{"compound": "ScInO3", "space_group": "P63/mmc, no. 194", "method": "DFT (LDA)", "ρ_calc [g/cm3]": 5.547, "average nearest-neighbour interatomic distance [Å]": 2.064, "a-axis length [Å]": 3.404, "c lattice constant [Å]": 12.40, "average distance from the Sc site to its 5 nearest neighbors [Å]": 2.015}
{"compound": "Nowotny–Juza lithium zinc nitride", "method": "GW (G0W0 from PBE)", "calculated E_g (direct) [eV]": 1.431, "observed": "band gap = 1.98 eV (photoacoustic spectroscopy)"}
{"compound": "In2SeS", "space_group": "Pm, no. 6", "system": "-2% uniaxial deformation along [100]", "method": "MACE-MPA-0+D3(BJ) (machine-learned potential)", "strain energy [meV per atom]": 2.267, "uniaxial stress σ (positive in tension) [GPa]": -1.255}
{"compound": "Pt8GeSi7", "space_group": "Cm", "method": "RPBE", "density of states within about 0.4 eV of the Fermi energy [states/eV per atom]": 0.254}
{"compound": "M'-yttrium tantalate", "system": "-2.25% isotropic strain within the (001) plane", "method": "DFT (PBEsol)", "maximum first-shell bond length around tantalum [Å]": 2.224, "lattice strain perpendicular to the (001) planes [%]": 1.582}
{"compound": "AuGaSeTe", "system": "sheet", "method": "DFT (PBE)", "remark": "doubtful", "work function Φ [eV]": 5.24}
{"compound": "W3Ti", "space_group": "Ama2, no. 40", "method": "DFT (r2SCAN)", "ρ_calc [g/cm3]": 15.39, "average nearest-neighbour interatomic distance [Å]": 2.596, "a-axis length [Å]": 5.090, "unit-cell edge length b [Å]": 7.137, "c lattice constant [Å]": 7.119, "average distance from the Ti site to its 14 nearest neighbors [Å]": 2.939}
{"compound": "In8Te2Se5S", "space_group": "P3m1", "method": "PET-MAD-S 1.6+D3(BJ) (machine-learned potential)", "c44 [GPa]": 8.86}
{"compound": "hexagonal La2O3", "space_group": "P-3m1", "system": "-0.8% biaxial strain in the (0001) plane", "method": "DFT (PBE)", "remark": "without LO-TO splitting", "maximum zone-center phonon frequency (no LO-TO splitting) [cm-1]": 436, "observed": "unstrained La2O3 (P-3m1): highest zone-centre phonon = 408 cm⁻¹ (single crystal, Raman spectroscopy)"}
{"compound": "In2AuGaP4", "space_group": "Pmm2", "system": "+1.2% biaxial strain in the (100) plane", "method": "DFT (PBEsol)", "maximum first-shell bond length around gallium [Å]": 2.394, "lattice strain perpendicular to the (100) planes [%]": -0.945}
{"compound": "GaYN2", "space_group": "Cm", "method": "PET-OMAD-S (machine-learned potential)", "G_H [GPa]": 45.41, "Hill-averaged Young's modulus [GPa]": 122.5, "polycrystalline Poisson's ratio ν (Hill average)": 0.349, "polycrystalline longitudinal elastic wave velocity v_l [km s⁻¹]": 5.968, "polycrystalline transverse sound velocity [km s⁻¹]": 2.875, "θ_D from elastic constants [K]": 398.3}
{"compound": "tungsten mononitride (WN)", "space_group": "P63mc, no. 186", "system": "+4.5% isotropic strain within the (0001) plane", "method": "DFT (PBEsol)", "density of states within about 0.2 eV of the Fermi energy [states/eV per atom]": 0.761, "average v_F [10⁵ m/s]": 3.469, "strain energy [meV per atom]": 55.31, "average of the two in-plane principal stresses (tension taken as positive) [GPa]": 15.13}
{"compound": "Ga2Fe", "space_group": "P4/mmm, no. 123", "method": "DFT (PBE)", "remark": "without LO-TO splitting", "maximum zone-center phonon frequency (no LO-TO splitting) [cm-1]": 246}
{"compound": "cubic CsPbCl3", "space_group": "Pm-3m", "method": "PET-OMAD-S+D3(BJ) (machine-learned potential)", "polycrystalline longitudinal elastic wave velocity v_l [km s⁻¹]": 3.002, "polycrystalline transverse sound velocity [km s⁻¹]": 1.513, "θ_D from elastic constants [K]": 155.6, "observed": "longitudinal speed of sound = 2.594 km/s (cubic perovskite, 323 K, isotropic Hill average from single-crystal constants, pulse ultrasonic elastic constants), transverse speed of sound = 1.166 km/s (cubic perovskite, single crystal, 323 K, isotropic Hill average from single-crystal elastic constants, ultrasonic pulse), Debye temperature = 119 K (cubic perovskite, single crystal, 323 K, from elastic constants, isotropic Hill average from single-crystal elastic constants, ultrasonic pulse)"}
{"compound": "InSc3Y2N6", "space_group": "Cm, no. 8", "system": "-2.4% isotropic strain within the (001) plane", "method": "DFT (PBE)", "hole conductivity effective mass (directional harmonic mean) [m_0]": 0.397, "strain energy [meV per atom]": 18.87, "average of the two in-plane principal stresses (tension taken as positive) [GPa]": -9.946}
{"compound": "rocksalt tin telluride", "space_group": "Fm-3m, no. 225", "system": "+3% isotropic strain within the (001) plane", "method": "DFT (PBEsol)", "strain energy [meV per atom]": 21.82, "average of the two in-plane principal stresses (tension taken as positive) [GPa]": 3.455}
{"compound": "InSbSeTe2", "space_group": "P21/m, no. 11", "method": "PBE+D3(BJ)", "E_f [eV per atom]": -0.26}
{"compound": "ZnBaOSe", "space_group": "Pm, no. 6", "system": "-1.5% isotropic strain within the (001) plane", "method": "PW91", "CBM effective mass [m_0]": 0.36}
{"compound": "Ni2MnSb", "space_group": "P42/mmc, no. 131", "method": "PET-OMat-S (machine-learned potential)", "remark": "not the ground state", "average volume per atom [Å3/atom]": 14.4, "observed": "Ni2MnSb (Fm-3m): volume = 13.50 Å³/atom (diffraction)"}
{"compound": "Zn4PbS5", "space_group": "R3m, no. 160", "method": "PET-OMAD-S+D3(BJ) (machine-learned potential)", "average volume per atom [Å3/atom]": 20.8}
{"compound": "In3Sb", "space_group": "Pmm2, no. 25", "method": "DFT (PBE)", "E_f [eV per atom]": 0.04}
{"compound": "CuHfGe", "space_group": "I4/mmm, no. 139", "method": "DFT (PBE)", "remark": "doubtful: it includes the strain energy of another functional's geometry", "E_f [eV per atom]": -0.49}
{"compound": "manganese sulfide (MnS)", "space_group": "Cmc21, no. 36", "system": "[100], [010] shear strain component = +1.5%", "method": "DFT (PBEsol)", "remark": "doubtful", "CBM effective mass [m_0]": 1.31}
{"compound": "TiBi2LaO6", "space_group": "P3m1, no. 156", "method": "DFT (PBE)", "density of states within about 0.2 eV of the Fermi energy [states/eV per atom]": 0.371, "spin polarization near the Fermi level [%]": 85.18, "largest single-site spin moment (m_max) [Bohr magnetons]": 0.785}
{"compound": "KNbO3", "space_group": "Amm2", "system": "started as Amm2", "method": "DFT (r2SCAN)", "calculated band gap [eV]": 2.54}
{"compound": "VMoS4", "space_group": "P-6m2, no. 187", "method": "DFT (r2SCAN)", "magnetization M [μB/atom]": 0.16}
{"compound": "iron palladium (FePd)", "space_group": "Pm-3m, no. 221", "method": "MACE-MPA-0 (machine-learned potential)", "remark": "not the ground state", "c11 [GPa]": 97.25, "c12 [GPa]": 172.5, "c44 [GPa]": 92.27}
{"compound": "NiNa6B4O10", "space_group": "P-1, no. 2", "method": "DFT (r2SCAN)", "largest single-site spin moment (m_max) [Bohr magnetons]": 1.670}
{"compound": "Lu4AsPSe3", "space_group": "P-6m2, no. 187", "method": "DFT (PBEsol)", "E_f [eV per atom]": -1.29}
{"compound": "Pd5Ba", "space_group": "P6/mmm, no. 191", "method": "DFT (PBEsol)", "average volume per atom [Å3/atom]": 18.7}
{"compound": "NbW", "space_group": "Pm-3m, no. 221", "system": "external pressure of 4 GPa", "method": "PET-OMat-S (machine-learned potential)", "K_0 [GPa]": 244}
{"compound": "aluminum thiophosphate (AlPS4)", "space_group": "P-42c, no. 112", "system": "+0.8% isotropic strain within the (001) plane", "method": "PET-MAD-S 1.6+D3(BJ) (machine-learned potential)", "average volume per atom [Å3/atom]": 24.3, "observed": "unstrained AlPS4 (P222): volume = 23.99 Å³/atom (diffraction)"}